{"compound": "Sc2Cu3Al", "space_group": "P6_3/mmc", "method": "PBEsol", "density of states within about 0.4 eV of the Fermi energy [states/eV per atom]": 0.760}
{"compound": "Sr4Mg2In6Al7Cd", "space_group": "P-42m", "system": "dopants far apart", "method": "HSE06", "density of states within about 0.4 eV of the Fermi energy [states/eV per atom]": 0.234}
{"compound": "LaRhAl5", "space_group": "P4/mmm", "system": "Ga_Al defect (3-fold site), on 1 of 20 sublattice sites", "method": "mBEEF", "density of states within about 0.4 eV of the Fermi energy [states/eV per atom]": 0.289}
{"compound": "stannite Cu2HgGeS4", "space_group": "I-42m", "system": "(100) surface, 8.2 Å film", "method": "r2SCAN", "vacuum work function [eV]": 5.95}
{"compound": "NbPd2", "space_group": "Immm", "system": "Bi_Nb defect, on 1 of 9 sublattice sites", "method": "HSE06", "ΔE_sub [eV]": 1.34}
{"compound": "Sc4Hf4Bi3As", "space_group": "I4mm", "method": "HSE06", "remark": "doubtful: it includes the strain energy of another functional's geometry", "mixing energy relative to ScHfBi and ScHfAs in the P4/nmm structure [meV per atom]": 29.40}
{"compound": "Ca2CuGe2", "space_group": "C2/m", "system": "Ta_Ca defect (11-fold site), on 1 of 12 sublattice sites", "method": "r²SCAN+D3(BJ)-ATM", "density of states within about 0.4 eV of the Fermi energy [states/eV per atom]": 0.290}
{"compound": "cuprous aluminum chloride", "space_group": "Pna2_1", "system": "Br_Cl defect (site 1 of 4), on 1 of 16 sublattice sites", "method": "HSE06", "calculated largest energy gap near the Fermi level [eV]": 4.519, "calculated energy separation between the highest filled and lowest empty states [eV]": 4.519, "expt.": "undoped CuAlCl4 (P-42c): optical gap 4.39 eV (powder, diffuse reflectance)"}